Computed values

compound, symmetry, functional, V_0 (RPA) [Å³ per atom], experiment
B2C3Th2, Pnnm, the RPA on the volume (on r2SCAN's orbitals), 13.56, -
sodium cerium oxide (Na6CeO5), Cmcm, the RPA on the volume (on PBEsol's orbitals), 14.47, -
fluorite thoria, -, the RPA on the volume (on r2SCAN's orbitals), 14.66, volume = 14.63 Å³/atom (diffraction)
pyrite-type N2Si, -, the RPA on the volume (on r2SCAN's orbitals), 7.31, -